{"formula": "hexagonal close-packed Ni", "expt.": "Ni (Fm-3m): ordered moment 0.62 μB (for Ni, neutron scattering)", "xc": "DFT-PBEsol", "DOS within ~0.2 eV of EF [states/eV per atom]": 1.981, "average electron speed at the Fermi level [10⁵ m/s]": 2.149, "electron spin polarization in an energy window around EF [%]": -83.06, "largest local magnetic moment (spin contribution) [μ_B]": 0.649}